DFT results

compound  symmetry  case  method  remark  result  expt.
Cl7 Ga1 Se1  #160  -  r2SCAN+D4  -  V/N 30.7 A^3/atom  -
rock-salt SnS  Fm-3m  -  HSE06  -  density ρ 5.15 g cm⁻³; energy relative to competing phases 96 meV/atom  SnS (Pnma): density 5.08 g/cm³ (288 to 298 K)
thorium monochloride (ThCl)  #129  -  r²SCAN  -  formation energy from the elements -1.31 eV/atom  -
Rb1 Se1  #189  -  HSE06  -  theoretical min. direct gap 2.19 eV  -
Br1 F1 Sn1  #62  -  r2SCAN+rVV10  -  frequency of the highest optical mode at q = 0 neglecting LO–TO splitting 320 cm-1; wavenumber of the most intense Raman band in the 120–400 cm⁻¹ region 156 cm-1; Raman efficiency of the most intense line between 120 and 400 cm⁻¹ 1531.7 10⁻⁹ per cm and steradian; total Raman dS/dΩ (non-LO modes, 120–400 cm⁻¹) 1771.2 10⁻⁹ per cm and steradian; fraction of the full spectrum's integrated Raman intensity due to the strongest line from 120 to 400 cm⁻¹ 56 %  -
Fe1 P1 V1  #216  -  r²SCAN  -  V/N 12.4 A^3/atom  -
MgHfCdB3  P-3m1  -  r²SCAN  -  r2SCAN square-wire resistivity ρ (w = 8 nm, T = 300 K) 20.8 μΩ cm  -
hexagonal InGaO3  P63/mmc  -  a calculation of effective masses (r2SCAN on HSE06's structure, without spin-orbit coupling)  -  absolute VBM offset between spin channels 0.00 eV  -
Pb2 Se4 Si1  #13  -  r²SCAN  -  density ρ 5.54 g cm⁻³; energy relative to competing phases 72 meV/atom; cohesive energy 3.48 eV/atom  -
CsNi2Sb2  C2/m  -  r²SCAN  -  magnetic moment per atom 0.00 μ_B/atom  -
CaY2Te2Br4  C2/m  -  r²SCAN  -  theoretical min. direct gap 2.31 eV  -
F5 H3 Sr1  #1  -  r²SCAN  -  density ρ 2.96 g cm⁻³; cohesive energy 4.00 eV/atom  -
sodium fluoroborate (NaBF4)  #121  -  DD-r2SCANH  -  theoretical E_gap 15.28 eV  -
gold(I) iodide (AuI)  #138  -  r2SCAN+rVV10  -  electron effective mass m* 0.48 m_e  -
F2 O5 Te3  #4  -  r2SCAN+rVV10  -  density ρ 5.75 g cm⁻³; cohesive energy 3.76 eV/atom  -
SbPS4  P-1  -  r2SCAN+D4  -  density ρ 3.18 g cm⁻³; energy relative to competing phases 37 meV/atom  -
In2 Pd1 Te3  #166  -  PBEsol  -  density ρ 7.50 g cm⁻³; total DOS at the Fermi energy 0.44 per eV per atom  -
Si2 Y3  #127  -  PBE  -  V/N 23.8 A^3/atom  -
Br2 O1 Sn2  #12  -  r2SCAN+rVV10  -  magnetic moment per atom 0.00 μ_B/atom  -
Co2 K1 Se2  #139  -  r2SCAN+rVV10  the magnetic order is undecided  magnetic moment per atom 0.00 μ_B/atom  -
NaTh2ScBi4  R-3m  -  r²SCAN  -  density ρ 8.53 g cm⁻³; cohesive energy 3.97 eV/atom  -
Hg1 In1 Ni3 S2  #166  -  PBEsol  -  resistivity of a square wire of width 8 nm at 300 K 36.8 μΩ cm  -
Ba2 Pt3  #64  -  r2SCAN+rVV10  -  magnetic moment per atom 0.00 μ_B/atom  -
F4 Ge1 Sn1  #4  -  optB86b-vdW  -  formation energy from the elements -2.27 eV/atom  -
Fe2 Ir1 Zn1  #123  -  r²SCAN  -  theoretical E_gap 0.00 eV  -
Fe1 Mn2 O6 Sb1  #146  -  r2SCAN+U  -  highest magnetic moment on any atom 4.17 μB; magnetisation μ_0M 0.51 T; min(E_non-FM) − E_FM -99 meV per magnetic atom  Fe1 Mn2 O6 Sb1 (ilmenite-type, Fe/Sb disordered, R-3): saturation moment per atom 0.435 μB (ceramic, 10 K, SQUID magnetometry)
Cl4 In1 K1  #88  -  HSE06  -  theoretical min. direct gap 5.00 eV  -
H6 Si1 Sr1  #166  temperature: 300, doping: 19  a relaxation time of 10 fs in r2SCAN with spin-orbit coupling  -  (S²σ)_max for electron doping (CRTA, τ = 10 fs, T = 300 K) 2.7 μW/(cm K²); power factor S²σ at optimal hole doping at 300 K for a relaxation time of 10 fs 48.9 μW/(cm K²)  -
MgRh5Hg2B2  P4/mbm  -  a learned potential, at 300 K with vibrations, on a structure that the potential relaxed and DFT didn't  -  vibrationally corrected equilibrium volume at 300 K (machine learning interatomic potential) 13.56 A^3/atom  -
Na2AuAs  Cmcm  -  r²SCAN  -  high-frequency relative permittivity 12.34; lowest optical phonon frequency ω_opt(Γ) 48 cm-1; maximum zone-center phonon frequency with LO-TO splitting 247 cm-1  -
NbVO5  P4  -  r²SCAN  -  formation energy from the elements -2.70 eV/atom  -
YHfNbH3  P4/nmm  -  r²SCAN  -  magnetic moment per atom 0.00 μ_B/atom  -